We ran r²SCAN on rhombohedral Al₃PtTa₂ (R-3m, rhombohedral) and found that its lowest q = 0 optical phonon frequency ν_opt (minus sign if imaginary) is 93.59 cm⁻¹.
We ran rev-vdW-DF2 on trigonal SnHf₂SSe₅ (P3m1, trigonal) (+1.6% uniaxial deformation along [11-20]) and found that its volume is 25.6 Å³ per atom.
We ran r²SCAN on orthorhombic Zr₃HfCN₂ (Imm2, orthorhombic) and found that its total EPC strength λ is 0.904 and its electron MFP at 300 K is 2.571 nm.
When trigonal NaKSiF₆ (P312, trigonal) is calculated with PBEsol, the volume is 15.3 Å³ per atom. When NaKSiF6 (Pnma) is measured, the volume is 13.94 Å³/atom (diffraction).
We ran PBEsol on Cu2GaBTe4 (I-4) (+1% uniaxial strain along [100]) (remark: without LO-TO splitting) and found that its highest Γ-point phonon frequency is 491 cm⁻¹.
When monoclinic GdSiO (C2/m, monoclinic) (+1% uniaxial deformation along [11-20]) is calculated with MACE-MPA-0 (machine-learned potential), the volume is 17.8 Å³ per atom.
We ran r²SCAN on monoclinic Sc₆As₂PSe₃ (C2/m, monoclinic) (+1.2% uniaxial deformation along [100]) (remark: without LO-TO splitting) and found that its highest Γ-point phonon frequency is 303 cm⁻¹.
When CsRbAg2S2 (P4mm) is calculated with HSE06 (remark: without LO-TO splitting), the highest Γ-point phonon frequency is 211 cm⁻¹.